Q: What does DFT-HSE06 give for AlIrHfMg (F-43m, no. 216) (in the MgHfIrGa lattice) (remark: without LO-TO splitting)?
A: The ω_max(Γ) is 331 1/cm.

Task: estimate the DFT-PBEsol result for Ga3AgBa (I4mm, no. 107) (+2.4% biaxial strain in (001), no Poisson relaxation) (remark: without LO-TO splitting).
Answer: ω_max(Γ) 156 1/cm

Q: What does HSE12s give for AlAuScLi (F-43m, no. 216) (remark: without LO-TO splitting)?
A: The ω_max(Γ) is 382 1/cm.

Task: estimate the DFT-PBEsol result for AlGa4ScAs6 (P3m1, no. 156) (in the ScGa4AlP6 lattice) (remark: without LO-TO splitting).
Answer: ω_max(Γ) 412 1/cm

Q: What does DFT-PBEsol give for Ag4SrBaGe2Si2 (Amm2, no. 38) (biaxial ε_∥ = +1.5%, (001) plane) (remark: without LO-TO splitting)?
A: The ω_max(Γ) is 312 1/cm.

Task: estimate the MACE-MPA-0 (machine-learned potential) result for Ag6As2O6SeS (R3, no. 146) (remark: without LO-TO splitting).
Answer: ω_max(Γ) 909 1/cm

Task: estimate the DFT-r2SCAN result for CdCN2 (R-3m) (+3.6% shear strain between [11-20] and [1-100]) (remark: without LO-TO splitting).
Answer: ω_max(Γ) 2043 1/cm

Q: What does HSE06+D3 give for AgBS2 (C2/c, no. 15) (biaxial ε_∥ = -1%, (001) plane) (remark: without LO-TO splitting)?
A: The ω_max(Γ) is 847 1/cm.

Task: estimate the DFT-r2SCAN result for MoSi2-type AlAu2 (I4/mmm, no. 139) (uniaxial strain ∥ [110]: -0.8%) (remark: without LO-TO splitting).
Answer: ω_max(Γ) 203 1/cm

Q: What does DFT-PBEsol give for Sn2CdPbTe4 (C2/m, no. 12) (remark: without LO-TO splitting)?
A: The ω_max(Γ) is 116 1/cm.

Q: What does PBEsol+D3 give for Mg3Te2Cl2 (I213, no. 199) (remark: without LO-TO splitting)?
A: The ω_max(Γ) is 344 1/cm.

Q: What does PET-OMat-S (machine-learned potential) give for Cd2Zn3Se3Te2 (R3m) (-1% biaxial strain in the (11-20) plane) (remark: without LO-TO splitting)?
A: The ω_max(Γ) is 221 1/cm.

Task: estimate the DFT-PBEsol result for In3AlNP3 (Cm, no. 8) (remark: without LO-TO splitting).
Answer: ω_max(Γ) 651 1/cm

Q: What does DFT-PBEsol give for Y4HfZrN6 (C2/m) (-1.2% biaxial strain in the (001) plane) (remark: without LO-TO splitting)?
A: The ω_max(Γ) is 580 1/cm.

Q: What does DFT-PBEsol give for CrGe (P213, no. 198) (remark: without LO-TO splitting)?
A: The ω_max(Γ) is 336 1/cm.

Q: What does DFT-r2SCAN give for In2Al3As3P2 (Imm2) (at 4 GPa) (remark: without LO-TO splitting)?
A: The ω_max(Γ) is 439 1/cm.

Q: What does PET-OMat-S (machine-learned potential) give for NiCo5 (P4/mmm, no. 123) (remark: without LO-TO splitting)?
A: The ω_max(Γ) is 251 1/cm.

Task: estimate the DFT-PBEsol result for Zn3Pt2Y (Imm2, no. 44) (remark: without LO-TO splitting).
Answer: ω_max(Γ) 290 1/cm

Task: estimate the HSEsol result for MoIr (P4/mmm) (on the lattice of VIr) (remark: without LO-TO splitting).
Answer: ω_max(Γ) 233 1/cm

Task: estimate the DFT-PBEsol result for TaNO (C2/m) (+1.2% biaxial strain in the (100) plane) (remark: without LO-TO splitting).
Answer: ω_max(Γ) 944 1/cm
Measurements on unstrained TaNO (P21/c) find a highest zone-centre phonon of 835 cm⁻¹ (powder, Raman at ambient conditions).

Q: What does DFT-r2SCAN give for Zn3MgS2Te2 (C2, no. 5) (under uniaxial strain of +1.6% in the [100] direction, other dimensions fixed) (remark: without LO-TO splitting)?
A: The ω_max(Γ) is 342 1/cm.

Task: estimate the DFT-PBEsol result for Zn3CdSe2Te2 (Cm, no. 8) (biaxial ε_∥ = +3.6%, (001) plane) (remark: without LO-TO splitting).
Answer: ω_max(Γ) 197 1/cm

Q: What does DFT-PBEsol give for RuTa5 (C2/m, no. 12) (remark: without LO-TO splitting)?
A: The ω_max(Γ) is 205 1/cm.

Task: estimate the DFT-HSE06 result for Ga4PNSb2 (Pmm2, no. 25) (remark: without LO-TO splitting).
Answer: ω_max(Γ) 523 1/cm

Task: estimate the DFT-PBEsol result for La4Se3O4 (Amm2, no. 38) (biaxial ε_∥ = -1.6%, (010) plane) (remark: without LO-TO splitting).
Answer: ω_max(Γ) 484 1/cm

Q: What does SevenNet-0 (machine-learned potential) give for InCu2LaO4 (P-3m1, no. 164) (remark: without LO-TO splitting)?
A: The ω_max(Γ) is 744 1/cm.

Task: estimate the DFT-HSE06 result for Cd2MgAsClI2 (Pm, no. 6) (in the MgZn2AsClI2 lattice) (remark: without LO-TO splitting).
Answer: ω_max(Γ) 332 1/cm

Q: What does DFT-PBEsol give for Ta2Nb2CN (P3m1) (+2% biaxial strain in the (11-20) plane) (remark: without LO-TO splitting)?
A: The ω_max(Γ) is 654 1/cm.

Q: What does DFT-HSE06 give for PtNiF6 (R-3, no. 148) (biaxial ε_∥ = -1.5%, (10-10) plane) (remark: without LO-TO splitting)?
A: The ω_max(Γ) is 645 1/cm.

Task: estimate the MACE-MPA-0 (machine-learned potential) result for BePb2S3 (Immm, no. 71) (remark: without LO-TO splitting).
Answer: ω_max(Γ) 279 1/cm

Task: estimate the DFT-PBEsol result for Al3Ti (Pm-3m, no. 221) (under an applied pressure of 12 GPa) (remark: without LO-TO splitting).
Answer: ω_max(Γ) 409 1/cm

Q: What does DFT-PBEsol give for MgCaBa (I4mm, no. 107) (biaxial ε_∥ = -1%, (110) plane) (remark: without LO-TO splitting)?
A: The ω_max(Γ) is 189 1/cm.